{"compound": "Si₃C", "space_group": "R3m", "method": "GFN1-xTB (tight binding)", "electronic density of states near the Fermi level (within about 0.4 eV) [states/eV per atom]": 0.116}
{"compound": "Na₅CoSO₂", "space_group": "P4/mmm", "system": "Bᵢ⁰, 36-atom cell", "method": "PBE", "total spin magnetic moment of the cell [μ_B]": 7, "maximum atom-resolved spin moment [μ_B]": 1.756}
{"compound": "CoCu₃(111) slab", "space_group": "Pm3̄m", "system": "6.1 Å film", "method": "PW91", "theoretical Eg [eV]": 0.00}
{"compound": "BiSb5Se3Te6", "space_group": "P1", "system": "Cd substituting for Sb (site 5 of 5), 1 in 10", "method": "optB86b-vdW", "remark": "doubtful: it includes the strain energy of another functional's geometry", "substitution energy E_sub [eV]": 0.05}
{"compound": "FeNi₂(001) slab", "space_group": "P2/m", "system": "18.1 Å film", "method": "optB88-vdW", "electronic density of states near the Fermi level (within about 0.2 eV) [states/eV per atom]": 0.972, "electron spin polarization in an energy window around EF [%]": -66.34, "maximum atom-resolved spin moment [μ_B]": 2.868}
{"compound": "ordered Mg₀.₈Cd₀.₂O", "space_group": "I4/m", "system": "B_Cd, 1 in 4", "method": "PBE", "unit-cell edge length a [Å]": 7.044, "c [Å]": 4.241, "average of the 6 shortest interatomic distances from the doping site [Å]": 2.033, "volumetric strain based on volume per atom [%]": -0.038}
{"compound": "SiC (silicon carbide)", "space_group": "P6₃/mmc", "system": "(112̄0) surface plane, 8.6 Å film", "method": "revPBE", "remark": "doubtful", "electronic density of states near the Fermi level (within about 0.4 eV) [states/eV per atom]": 0.144}
{"compound": "TaNbVC3", "space_group": "P-6", "method": "PBE", "electronic density of states near the Fermi level (within about 0.4 eV) [states/eV per atom]": 0.504}
{"compound": "ScInO₃(0001) slab", "space_group": "R3̄", "system": "19.2 Å film", "method": "PBEsol", "EA [eV]": 3.30}
{"compound": "W (tungsten)", "system": "(110) surface plane, 6.8 Å film", "method": "revPBE", "γ_surf [J m-2]": 3.41, "lab value": "W (Im-3m): mean surface energy 2.8 J/m² (solid-vapor surface)"}
{"compound": "BaCa3Zn2N4", "space_group": "Amm2", "system": "C substituting for N (site 2 of 4), 1 in 12", "method": "LDA", "remark": "doubtful: the moment doesn't fit the electron count, so bands are partly filled on this k-mesh", "theoretical largest gap near EF [eV]": 0.489, "theoretical electronic gap between occupied and empty levels [eV]": 0.000}
{"compound": "FeCoPtNi(110) slab", "space_group": "Pmm2", "system": "4.2 Å film", "method": "PBEsol", "γ_surf [J m-2]": 2.09}
{"compound": "Zn2GeSiN4", "space_group": "Pc", "system": "neutral Si vacancy, 32-atom cell", "method": "PBEsol", "total spin magnetic moment of the cell [μ_B]": 1.997, "maximum atom-resolved spin moment [μ_B]": 0.473}
{"compound": "HfNbC₂(110) slab", "space_group": "P4/mmm", "system": "9.1 Å film", "method": "PBE", "γ_surf [J m-2]": 1.45}
{"compound": "Ga2AlN3", "space_group": "Cmc21", "system": "neutral N vacancy (site 1 of 3), 24-atom cell", "method": "PBE", "theoretical largest gap near EF [eV]": 2.056, "theoretical electronic gap between occupied and empty levels [eV]": 0.000, "lab value": "Ga2AlN3 (alloy, P63mc): band gap 4.09 eV (film, photoluminescence peak)"}
{"compound": "SnSi₅", "space_group": "P3m1", "method": "PBE", "volume per atom [Å^3/atom]": 22.8}
{"compound": "WS₂ (tungsten disulphide)", "system": "As_S in a sheet, 12.5% As", "method": "HSE06", "theoretical largest gap near EF [eV]": 1.800, "theoretical electronic gap between occupied and empty levels [eV]": 0.000}
{"compound": "Zn₄Hg₅S₃Te₆", "space_group": "P1", "method": "PET-OMat-S (machine-learned potential)", "G_Hill [GPa]": 16.66, "Hill Young's modulus EH [GPa]": 43.96, "max. Γ phonon freq. (computed cell) [1/cm]": 274.3, "energy of mixing ΔE_mix (reference states: Hg₃STe₂ and Zn₃STe₂, both in space group P3m1) [meV atom⁻¹]": 10.09, "Poisson's ratio (Voigt–Reuss–Hill average)": 0.320, "vL (polycrystal) [km s⁻¹]": 3.107}
{"compound": "YCuCoP₂(100) slab", "space_group": "I4̄m2", "system": "5.8 Å film", "method": "PBE", "electronic density of states near the Fermi level (within about 0.2 eV) [states/eV per atom]": 0.740}
{"compound": "graphite (carbon)", "space_group": "P6₃/mmc", "system": "Va_C⁰ (site 1 of 2), 36-atom cell", "method": "rev-vdW-DF2", "remark": "doubtful: the moment doesn't fit the electron count, so bands are partly filled on this k-mesh", "total spin magnetic moment of the cell [μ_B]": 0.746, "maximum atom-resolved spin moment [μ_B]": 0.128}
{"compound": "Cd₂Al₃GaS₈", "space_group": "C2", "method": "r²SCAN", "remark": "doubtful", "hole effective mass (harmonic mean over directions) [m_0]": 1.220}
{"compound": "GaAs (gallium(III) arsenide)", "space_group": "I4̄m2", "system": "Ga_As⁰, under -2% of biaxial strain in the (001) plane, 32-atom cell", "method": "PBE", "remark": "doubtful: the moment doesn't fit the electron count, so bands are partly filled on this k-mesh", "total spin magnetic moment of the cell [μ_B]": 0.887, "maximum atom-resolved spin moment [μ_B]": 0.088}
{"compound": "Co₂NiSi₆", "space_group": "P3̄m1", "system": "Zn_Co, 1 in 8", "method": "LDA", "remark": "doubtful", "substitution energy E_sub [eV]": 3.10}
{"compound": "C54 titanium digermanide(100) slab", "system": "6.3 Å film", "method": "PBEsol", "mean nearest-neighbor separation [Å]": 2.540, "slab thickness between the outermost nuclei [Å]": 5.051, "shortest interatomic contact [Å]": 2.504}